Ca2NF (R-3m) by DFT (r2SCAN) => elastic constant C33 114.7 GPa, elastic constant C44 38.99 GPa, Poisson's ratio (Hill average) 0.233, longitudinal speed of sound in a polycrystal 6.765 km/s, transverse speed of sound in a polycrystal 3.991 km/s, elastic Debye temperature 529.4 K
CaLaN4 (C2), with the lattice vectors of SrLaN4 by r2SCAN+SOC => density of states within about 0.2 eV of the Fermi level 0.505 states/eV per atom
La3AsS2 (Immm) by revTPSS (remark: doubtful: it includes the strain energy of another functional's geometry) => energy of formation -2.1 eV per atom
La4Ga2Si3Ge3 (C2) by hybrid DFT (HSE06) => density of states within about 0.4 eV of the Fermi level 0.323 states/eV per atom, energy of mixing from La2GaSi3 and La2GaGe3 in the Imm2 structure 2.076 meV/atom
Ga4TeSe5 (P1) by DFT (PBEsol) => mean electron mass 0.11 electron masses
chalcopyrite CdSnAs2 by DFT (r2SCAN) => volume 28 Å³ per atom
FrInTe2 (P63/mmc) by hybrid DFT (HSE06) => computed smallest direct gap 1.234 eV, hole mass (harmonic mean over directions) 0.583 m_e
LaPdGe2Si (I4mm), under biaxial strain of +2% in the (100) plane by AM05 => computed band gap 0.0 eV
wolframite-type MgWO4 (P2/c), +1.6% biaxial strain in the (001) plane, other dimensions held by DD-r2SCANH => computed band gap 5.8 eV [lab value: MgWO4 (P2/c): optical gap = 4.17 eV (at an unstated temperature, by ultraviolet–visible spectroscopy, on a sample made by solid-state reaction)]
Ir2In3 (P-3m1) by DFT (PBEsol) => lowest optical phonon at the zone centre (negative if imaginary) 91.00 cm⁻¹, resistivity from phonons at 300 K (in the basal plane) 14.61 μΩ cm, resistivity from phonons at 300 K (along c) 29.08 μΩ cm, electron-phonon coupling constant λ 0.417, electrons' mean free path at 300 K 6.994 nm
CdMgS2 (Pmn2_1) by CHGNet 0.3.0+D3(BJ) (machine-learned potential) => volume 24 Å³ per atom
Sr2BaAl (P4mm), with the lattice vectors of Sr2CaAl by SevenNet-0 (machine-learned potential) (remark: doubtful: it relaxed to a cell whose proportions differ from the given one's by over 8%; without LO-TO splitting) => top optical phonon 160 cm⁻¹
CsHBrI (Pm) by DFT (PBEsol) => mean electron mass 0.34 electron masses
CrFeIr2 (I-4m2) by hybrid DFT (HSE06) => density of states within about 0.2 eV of the Fermi level 0.637 states/eV per atom, spin polarisation near the Fermi level 7.74 %, largest spin moment on one atom 3.509 μB
VMoSi2 (Pmm2), with the lattice vectors of TiMoSi2 by DFT (PBEsol) => mean distance to the nearest neighbour 2.584 Å, mean distance from the V site to its 12 nearest neighbours 2.738 Å
AuIrO2 (P6_3/mmc) by HISS => elastic constant C33 418.9 GPa, elastic constant C44 35.01 GPa, Poisson's ratio (Hill average) 0.367, longitudinal speed of sound in a polycrystal 4.696 km/s, transverse speed of sound in a polycrystal 2.154 km/s, elastic Debye temperature 307.8 K